| formula | symmetry | system | theory | remark | result | experiment |
|---|---|---|---|---|---|---|
| β-GaAlO3 | C2/m, No. 12 | (010) plane strained biaxially by +3.6%, remaining dimensions unchanged | PBE | - | average nearest-neighbor distance ⟨d_NN⟩ 1.851 Å; shortest bond length from Al to its first coordination sphere 1.791 Å; maximum first-shell bond length around aluminum 1.870 Å | - |
| TlNaBa2I6 | P4/mmm, No. 123 | - | PET-MAD-S 1.6 (machine-learned potential) | without LO-TO splitting | highest optical phonon frequency at Γ 136 cm⁻¹ | - |
| Hf2ZrGeO8 | Pmm2 | - | PBE | - | formation energy per atom -2.89 eV atom⁻¹ | - |
| WC-type niobium mononitride | P-6m2, No. 187 | +1% isotropic strain within the (0001) plane | LDA | - | D(E) averaged from about 0.2 eV below to about 0.2 eV above E_F 0.131 states/eV per atom; total energy per atom referenced to zero strain 5.143 meV atom⁻¹; mean in-plane normal stress in the tension-positive convention 7.686 GPa | - |
| NaAgGeS3 | P2_1, No. 4 | - | PBE+D3(BJ) | - | calculated E_g (direct) 1.428 eV | - |
| GeSiN2O | Cm, No. 8 | uniaxial [010] strain of -3% | CHGNet 0.3.0+D3(BJ) (machine-learned potential) | - | volume per atom 12.3 A^3/atom | - |
| ordered Ga0.75Al0.25N | R-3m, No. 166 | same cell size and shape as Sc3AlN4 | PBEsol | - | calculated E_g (direct) 0.689 eV | Ga0.75Al0.25N (alloy, P63mc): band gap = 3.95 eV (film, 106 nm, 300 K, spectroscopic ellipsometry) |
| tetragonal zirconium oxide | - | - | r2SCAN | - | calculated E_g (direct) 4.710 eV | ZrO2 (tetragonal, P42/nmc): smallest direct gap = 5.87 eV (film, nanostructure, 5 nm layers in Al2O3 nanolaminate, Al2O3 absorption subtracted, optical transmission and reflection) |